Computed values

Formula, Symmetry, System, Functional, Remark, ω_max(Γ) [cm^-1], measured
HfZnO₃, "R3c, no. 161", -, r²SCAN, doubtful: two programs disagree under PBEsol; without LO-TO splitting, 758, -
ordered Mg₀.₅Zn₀.₅Te, "Pmc2₁, no. 26", -, PBEsol, without LO-TO splitting, 258, -
Zr₃Mg, "I4/mmm, no. 139", +0.75% biaxial strain in the (001) plane, HSE06, without LO-TO splitting, 259, -
PtCo₃Fe₂, "P4mm, no. 99", -, SevenNet-0 (machine-learned potential), doubtful: it relaxed to a cell whose proportions differ from the given one's by over 8%; without LO-TO splitting, 325, -
ZrLuGe₄, "Pm, no. 6", -, r²SCAN, without LO-TO splitting, 252, -
SnHfSe₄, "C2/m, no. 12", -, rVV10, without LO-TO splitting, 211, -
AlGaS₂Se, "Cm, no. 8", -0.5% biaxial strain in the (100) plane, HSE12, without LO-TO splitting, 507, -
ordered Cd₀.₅Zn₀.₅S₀.₅Se₀.₅, "P3m1, no. 156", -1.6% biaxial strain in the (0001) plane, PET-MAD-S 1.6 (machine-learned potential), without LO-TO splitting, 339, -
SnInRh₂, "P4/mmm, no. 123", -, HSE06, without LO-TO splitting, 201, -
AlGaZr, "Pmma, no. 51", -, PET-MAD-S 1.6 (machine-learned potential), doubtful: it relaxed to a cell whose proportions differ from the given one's by over 8%; without LO-TO splitting, 437, -
CrSrF₆, "P312, no. 149", on the lattice of SrMoF6, PET-OMat-S (machine-learned potential), without LO-TO splitting, 560, -
MnCo3Ga4, P4/mmm, -, HSE06, doubtful; without LO-TO splitting, 231, -
Ag₃Sc₂, "I4/mmm, no. 139", at 2.5 GPa, HSE06, without LO-TO splitting, 240, -
ordered Hf₀.₅Zr₀.₅SiO₄, "I-4, no. 82", -, r²SCAN, without LO-TO splitting, 895, "Hf0.5Zr0.5SiO4 (alloy, I41/amd): highest zone-centre phonon = 1014 cm⁻¹ (Raman spectroscopy)"
RuRhPtAl3, Amm2, +3% biaxial strain in the (001) plane, PET-OMAD-S (machine-learned potential), without LO-TO splitting, 350, -
Mg4IrNiIn2, P-6m2, -, MACE-MPA-0 (machine-learned potential), without LO-TO splitting, 277, -
ordered Cd₀.₅Mg₀.₅S₀.₅Se₀.₅, "R3m, no. 160", -0.75% biaxial strain in the (0001) plane, r²SCAN, without LO-TO splitting, 368, -
α-cadmium indium selenide, -, -, PBEsol, without LO-TO splitting, 210, -
CaSiN2, I-42d, -, HSE06, without LO-TO splitting, 937, -
AlNiF₆, "C2/m, no. 12", -, rVV10, without LO-TO splitting, 640, -
Ni2Ga2Si, P-3m1, -, r²SCAN, without LO-TO splitting, 340, -
PbF2, Fm-3m, -, PBEsol, without LO-TO splitting, 251, "highest zone-centre phonon = 257 cm⁻¹ (300 K, Raman scattering)"
K₂CsCl₃, "P-3m1, no. 164", on the lattice of CsK2Br3, N12, without LO-TO splitting, 145, -
BiBa, "P-6m2, no. 187", -, PBEsol, without LO-TO splitting, 100, -
rutile magnesium difluoride, "P4₂/mnm, no. 136", started as Pnnm, r²SCAN, without LO-TO splitting, 526, highest zone-centre phonon = 515 cm⁻¹ (polarized Raman scattering at room temperature)
LiPtTi₄, "P4/mmm, no. 123", -, PET-OMat-S (machine-learned potential), without LO-TO splitting, 377, -
AZTS, "I-4, no. 82", -, r2SCAN+D3(BJ)-ATM, without LO-TO splitting, 345, -
ordered MgSe₀.₅Te₀.₅, "R-3m, no. 166", "+1% uniaxial strain along [1-100], other dimensions held", SOGGA11, without LO-TO splitting, 312, -
Ag₂LiSi, "Fm-3m, no. 225", on the lattice of LiCu2Si, HSE06, without LO-TO splitting, 490, -
Bi₃K₃Te₂SSe₃, "Cm, no. 8", -, HSE06, without LO-TO splitting, 205, -
InCu₃, "I4/mmm, no. 139", on the lattice of Cu3Al, PBEsol, without LO-TO splitting, 278, -
SrCuSi3, I4mm, -, PBEsol, without LO-TO splitting, 374, -